Simulation summary

Within HSE, RuIrCu$_{3}$Al$_{5}$ (#8) is found to have a density of states within about 0.2 eV of the Fermi energy of 0.243 states/eV per atom.

NiAs-type AlP (biaxially strained by -0.75% in the (11$\bar{2}$0) plane) was studied in MN15-L, where its density of states within about 0.2 eV of the Fermi energy equals 0.073 states/eV per atom.

Mg3Ag2P2S (P4/mmm) was studied in r²SCAN, where its density of states within about 0.2 eV of the Fermi energy equals 0.338 states/eV per atom.

tetragonal Cr$_{2}$B (biaxially strained by +1% in the (001) plane) was studied in DFT-LDA, where its density of states within about 0.2 eV of the Fermi energy equals 0.944 states/eV per atom.

Within GGA-PBEsol, Ba2Au5Sb2As (P-4m2) (remark: doubtful) is found to have a density of states within about 0.2 eV of the Fermi energy of 0.296 states/eV per atom.

ZrPd$_{6}$Bi (#123) was studied in rSCAN, where its density of states within about 0.2 eV of the Fermi energy equals 0.429 states/eV per atom.

Within r²SCAN, RuPt$_{8}$ (#139) is found to have a density of states within about 0.2 eV of the Fermi energy of 1.707 states/eV per atom.

Within r²SCAN, D019 Fe$_{3}$Ga (biaxially strained by -1.5% in the (0001) plane) is found to have a density of states within about 0.2 eV of the Fermi energy of 0.458 states/eV per atom, a degree of spin polarisation around E$_{F}$ of -37.63 % and a maximum spin magnetic moment on a single atom of 2.485 Bohr magnetons. In experiments on unstrained Fe3Ga (Fm-3m), the ordered moment is 1.7 μB (for Fe).

Within DFT-LDA, V (#229) (under uniaxial strain of +1.5% in the [111] direction) is found to have a density of states within about 0.2 eV of the Fermi energy of 1.716 states/eV per atom, a Fermi velocity averaged over the Fermi surface of 4.126 10⁵ m/s, a strain energy E$_{s}$ of 0.338 meV/atom and a uniaxial stress (tension positive) of 0.804 GPa.

Within DFT-LDA, MgCu2-type ZrZn$_{2}$ is found to have a density of states within about 0.2 eV of the Fermi energy of 1.263 states/eV per atom.

NbV$_{5}$ (#164) was studied in HSE, where its density of states within about 0.2 eV of the Fermi energy equals 1.063 states/eV per atom.

Within BLYP+SOC, RuCu$_{2}$ (#164) is found to have a density of states within about 0.2 eV of the Fermi energy of 0.846 states/eV per atom.

CaCoNiGa$_{2}$ (#131) (at the lattice parameters of CaCoNiSi$_{2}$) was studied in r²SCAN, where its density of states within about 0.2 eV of the Fermi energy equals 0.480 states/eV per atom.

Within DFT-LDA, HfCuIr$_{2}$Co$_{2}$Al$_{2}$ (#115) (biaxially strained by +3% in the (001) plane) is found to have a density of states within about 0.2 eV of the Fermi energy of 0.440 states/eV per atom.

TaZn$_{7}$ (#225) (uniaxial [111] strain of +3%, laterally clamped) was studied in GGA-PBEsol, where its density of states within about 0.2 eV of the Fermi energy equals 0.294 states/eV per atom and its uniaxial stress (tension positive) equals 5.370 GPa.

Within r²SCAN, Mn$_{2}$FePb$_{3}$ (#65) (at the lattice parameters of Mn$_{2}$FeSn$_{3}$) is found to have a density of states within about 0.2 eV of the Fermi energy of 0.533 states/eV per atom, a degree of spin polarisation around E$_{F}$ of -12.03 % and a maximum spin magnetic moment on a single atom of 3.517 Bohr magnetons.

Within SCAN, Hf3IrAu2Al3 (P-62m) (at 12 GPa) is found to have a density of states within about 0.2 eV of the Fermi energy of 0.414 states/eV per atom.

Within rev-vdW-DF2, Hf$_{3}$S$_{4}$Te$_{2}$ (#164) is found to have a density of states within about 0.2 eV of the Fermi energy of 0.263 states/eV per atom.

MnCoPt$_{2}$Ni$_{2}$ (#10) was studied in PBEsol+SOC, where its density of states within about 0.2 eV of the Fermi energy equals 1.224 states/eV per atom, its maximum spin magnetic moment on a single atom equals 3.191 Bohr magnetons and its largest absolute orbital contribution to an atom's magnetic moment equals 0.047 Bohr magnetons.

PbP (#164) was studied in DFT-LDA, where its density of states within about 0.2 eV of the Fermi energy equals 0.536 states/eV per atom and its Fermi velocity averaged over the Fermi surface equals 8.124 10⁵ m/s.

Within GGA-PBEsol, SrCuMnGe$_{2}$ (#119) (under uniaxial strain of +2% in the [001] direction) is found to have a density of states within about 0.2 eV of the Fermi energy of 0.540 states/eV per atom, a degree of spin polarisation around E$_{F}$ of -4.09 %, a maximum spin magnetic moment on a single atom of 3.164 Bohr magnetons, a magnetocrystalline anisotropy energy E$_{MCA}$ (positive favors an easy axis) of -0.010 meV/atom, a K$_{MCA}$ (> 0 for an easy axis) of -0.086 MJ/m³ and an orbital moment of the most magnetic element of 0.013 Bohr magnetons.

Within DFT-LDA, La$_{4}$CoBi$_{2}$ (#139) is found to have a density of states within about 0.2 eV of the Fermi energy of 0.887 states/eV per atom.

IrPbTe$_{4}$ (#10) was studied in r²SCAN+rVV10, where its density of states within about 0.2 eV of the Fermi energy equals 0.418 states/eV per atom, its shear modulus (VRH average) equals 29.23 GPa, its Hill Young's modulus E$_{H}$ equals 75.06 GPa, its isotropic Poisson ratio (VRH) equals 0.284, its polycrystalline longitudinal elastic wave velocity v$_{l}$ equals 3.269 km s⁻¹ and its polycrystalline shear wave velocity equals 1.796 km s⁻¹.

Within GGA-PBEsol, Ge$_{3}$Sn$_{5}$ (#42) is found to have a density of states within about 0.2 eV of the Fermi energy of 0.082 states/eV per atom.